Within r²SCAN+rVV10, TiSe in P-6m2 (remark: doubtful) is found to have a near-Fermi-level density of states (DOS, window half-width ≈ 0.2 eV) of 0.191 states/eV per atom.
Within LAK, WAlCO in No. 156 is found to have a near-Fermi-level density of states (DOS, window half-width ≈ 0.2 eV) of 0.430 states/eV per atom and an average v_F of 2.983 10⁵ m/s.
AlVC2 in R-3m (on the lattice of AlNbC2) was studied in DFT-PBEsol, where its near-Fermi-level density of states (DOS, window half-width ≈ 0.2 eV) equals 0.297 states/eV per atom, its average v_F equals 4.508 10⁵ m/s, its directionally averaged bare plasma frequency equals 4.093 eV, its ħω_p,ab equals 4.136 eV, its c-axis Drude plasma frequency equals 4.007 eV and its direction-averaged ρλ equals 14.98 10⁻¹⁶ Ω m².
Within DFT-PBE, β-PbLi is found to have a near-Fermi-level density of states (DOS, window half-width ≈ 0.2 eV) of 0.353 states/eV per atom, an average v_F of 13.74 10⁵ m/s, a VRH shear modulus G of 12.62 GPa, a Young's modulus E in the Hill approximation of 33.47 GPa, a C11 of 45.72 GPa and a C12 of 25.23 GPa.
Within DFT (LDA), ZrTaCN in P4/mmm is found to have a near-Fermi-level density of states (DOS, window half-width ≈ 0.2 eV) of 0.318 states/eV per atom and an average v_F of 8.853 10⁵ m/s.
Within RPBE, AlRu in No. 221 (on the lattice of NiAl) is found to have a near-Fermi-level density of states (DOS, window half-width ≈ 0.2 eV) of 0.712 states/eV per atom, an average v_F of 6.047 10⁵ m/s, a VRH shear modulus G of 143.9 GPa, a Young's modulus E in the Hill approximation of 372.8 GPa, a C11 of 451.4 GPa and a C12 of 230.0 GPa. Experimentally, unstrained AlRu (Pm-3m) has a shear modulus of 106 GPa (polycrystal, experimental column of Table 8). Experimentally, unstrained AlRu (B2, Pm-3m) has a Young's modulus of 267 GPa.
Within r²SCAN+D3(BJ)-ATM, NbMo3N4 in No. 123 (on the lattice of Ti3NbN4) is found to have a near-Fermi-level density of states (DOS, window half-width ≈ 0.2 eV) of 0.622 states/eV per atom.
Within WC, AlCu2Ni in No. 216 is found to have a near-Fermi-level density of states (DOS, window half-width ≈ 0.2 eV) of 0.392 states/eV per atom and an average v_F of 8.272 10⁵ m/s.
B1 ScSe (-0.75% uniaxial strain along [110]) was studied in DFT-r2SCAN, where its near-Fermi-level density of states (DOS, window half-width ≈ 0.2 eV) equals 0.599 states/eV per atom, its average v_F equals 6.642 10⁵ m/s, its directionally averaged bare plasma frequency equals 6.010 eV, its direction-averaged ρλ equals 9.589 10⁻¹⁶ Ω m², its energy relative to the unstrained structure equals 0.348 meV atom⁻¹ and its tension-positive uniaxial stress equals -0.694 GPa.
NbRuN2 in No. 187 (on the lattice of TaNbN2) was studied in DFT-PBEsol, where its near-Fermi-level density of states (DOS, window half-width ≈ 0.2 eV) equals 0.912 states/eV per atom, its average v_F equals 2.644 10⁵ m/s, its directionally averaged bare plasma frequency equals 4.353 eV, its ħω_p,ab equals 4.090 eV, its c-axis Drude plasma frequency equals 4.835 eV and its direction-averaged ρλ equals 8.560 10⁻¹⁶ Ω m².
AlCo2Ta in No. 123 was studied in DFT-PBE, where its near-Fermi-level density of states (DOS, window half-width ≈ 0.2 eV) equals 0.727 states/eV per atom and its average v_F equals 3.611 10⁵ m/s.
Within WC, ZnAuAs in No. 216 is found to have a near-Fermi-level density of states (DOS, window half-width ≈ 0.2 eV) of 0.271 states/eV per atom and an average v_F of 7.529 10⁵ m/s.
MoAg in No. 129 was studied in DFT (LDA), where its near-Fermi-level density of states (DOS, window half-width ≈ 0.2 eV) equals 0.745 states/eV per atom.
Within DFT-PBEsol, L11 PtCu in R-3m (remark: doubtful) is found to have a near-Fermi-level density of states (DOS, window half-width ≈ 0.2 eV) of 0.424 states/eV per atom.
CuAu3 in No. 221 was studied in DFT-PBEsol, where its near-Fermi-level density of states (DOS, window half-width ≈ 0.2 eV) equals 0.315 states/eV per atom, its average v_F equals 8.176 10⁵ m/s, its directionally averaged bare plasma frequency equals 6.966 eV and its direction-averaged ρλ equals 10.83 10⁻¹⁶ Ω m².
Within DFT (LDA), cubic Laves phase Rh2Sr is found to have a near-Fermi-level density of states (DOS, window half-width ≈ 0.2 eV) of 1.112 states/eV per atom.
TaSiN2 in No. 156 was studied in DFT-PBEsol, where its near-Fermi-level density of states (DOS, window half-width ≈ 0.2 eV) equals 0.687 states/eV per atom, its average v_F equals 2.082 10⁵ m/s, its VRH shear modulus G equals 133.7 GPa, its Young's modulus E in the Hill approximation equals 342.1 GPa, its C11 equals 447.9 GPa and its C12 equals 154.4 GPa.
ZnCNi3 in Pm-3m was studied in DFT-PBEsol, where its near-Fermi-level density of states (DOS, window half-width ≈ 0.2 eV) equals 0.817 states/eV per atom, its VRH shear modulus G equals 66.97 GPa, its Young's modulus E in the Hill approximation equals 182.4 GPa, its C11 equals 398.8 GPa, its C12 equals 130.0 GPa and its C44 equals 40.31 GPa.
CdScGe in No. 186 was studied in DFT-r2SCAN, where its near-Fermi-level density of states (DOS, window half-width ≈ 0.2 eV) equals 0.428 states/eV per atom.
NiMoWAl in No. 216 was studied in DFT-PBE, where its near-Fermi-level density of states (DOS, window half-width ≈ 0.2 eV) equals 0.840 states/eV per atom and its average v_F equals 3.065 10⁵ m/s.
PtRhIr2 in No. 99 was studied in DFT-PBE, where its near-Fermi-level density of states (DOS, window half-width ≈ 0.2 eV) equals 1.125 states/eV per atom, its average v_F equals 4.664 10⁵ m/s, its directionally averaged bare plasma frequency equals 7.493 eV, its ħω_p,ab equals 7.915 eV, its c-axis Drude plasma frequency equals 6.568 eV and its direction-averaged ρλ equals 4.949 10⁻¹⁶ Ω m².
CuNi in No. 123 (on the lattice of IrCu) was studied in DFT (LDA), where its near-Fermi-level density of states (DOS, window half-width ≈ 0.2 eV) equals 1.453 states/eV per atom, its average v_F equals 2.352 10⁵ m/s, its spin polarization near the Fermi level equals -33.58 %, its maximum site-projected spin moment equals 0.171 μ_B, its directionally averaged bare plasma frequency equals 5.154 eV and its ħω_p,ab equals 5.319 eV.
B2 NiAl in Pm-3m was studied in DFT-r2SCAN, where its near-Fermi-level density of states (DOS, window half-width ≈ 0.2 eV) equals 0.400 states/eV per atom and its average v_F equals 7.225 10⁵ m/s.
Within PBE+D4, Al in Fm-3m (-0.75% biaxial strain in the (001) plane) is found to have a near-Fermi-level density of states (DOS, window half-width ≈ 0.2 eV) of 0.374 states/eV per atom, an average v_F of 14.82 10⁵ m/s, a directionally averaged bare plasma frequency of 12.44 eV, a ħω_p,ab of 12.41 eV, a c-axis Drude plasma frequency of 12.49 eV and a direction-averaged ρλ of 5.014 10⁻¹⁶ Ω m². In the lab, unstrained Al (Fm-3m) shows a plasma energy of 15.3 eV (Drude fit to optical data), a plasma energy of 14.76 eV (Drude parameter), a plasma energy of 14.98 eV and a product of resistivity and mean free path of 7.6 10⁻¹⁶ Ω m² (single crystal, by Fuchs' model, residual resistivity against thickness).
SrGe2 in No. 191 was studied in DFT-PBEsol, where its near-Fermi-level density of states (DOS, window half-width ≈ 0.2 eV) equals 0.427 states/eV per atom, its average v_F equals 7.131 10⁵ m/s, its directionally averaged bare plasma frequency equals 5.234 eV, its ħω_p,ab equals 5.859 eV, its c-axis Drude plasma frequency equals 3.676 eV and its direction-averaged ρλ equals 15.08 10⁻¹⁶ Ω m².
Ru3TaAl2 in No. 123 was studied in DFT-PBEsol, where its near-Fermi-level density of states (DOS, window half-width ≈ 0.2 eV) equals 0.357 states/eV per atom, its VRH shear modulus G equals 123.8 GPa, its Young's modulus E in the Hill approximation equals 316.3 GPa, its C11 equals 429.7 GPa, its C12 equals 142.7 GPa and its C13 equals 145.0 GPa.
Within DFT-PBEsol, Al5Ta3 in No. 123 is found to have a near-Fermi-level density of states (DOS, window half-width ≈ 0.2 eV) of 0.438 states/eV per atom, a VRH shear modulus G of 69.19 GPa, a Young's modulus E in the Hill approximation of 179.7 GPa, a C11 of 200.6 GPa, a C12 of 163.3 GPa and a C13 of 99.66 GPa.
Within DFT-PBEsol, blue gold (In2Au) (+3% biaxial strain in the (111) plane, other dimensions held) is found to have a near-Fermi-level density of states (DOS, window half-width ≈ 0.2 eV) of 0.351 states/eV per atom, an average v_F of 11.41 10⁵ m/s, a directionally averaged bare plasma frequency of 7.062 eV, a ħω_p,ab of 7.084 eV, a c-axis Drude plasma frequency of 7.019 eV and a direction-averaged ρλ of 11.93 10⁻¹⁶ Ω m².
Within WC, D022 Al3V in No. 139 is found to have a near-Fermi-level density of states (DOS, window half-width ≈ 0.2 eV) of 0.203 states/eV per atom and an average v_F of 2.157 10⁵ m/s.
MAX-phase Ti2CGa was studied in DFT-PBE, where its near-Fermi-level density of states (DOS, window half-width ≈ 0.2 eV) equals 0.345 states/eV per atom.
Li2F in No. 164 was studied in AM05, where its near-Fermi-level density of states (DOS, window half-width ≈ 0.2 eV) equals 0.135 states/eV per atom.
Ti2CGe MAX phase in No. 194 (-0.75% uniaxial strain along [0001]) was studied in DFT-PBEsol, where its near-Fermi-level density of states (DOS, window half-width ≈ 0.2 eV) equals 0.391 states/eV per atom, its energy relative to the unstrained structure equals 0.619 meV atom⁻¹ and its tension-positive uniaxial stress equals -1.951 GPa.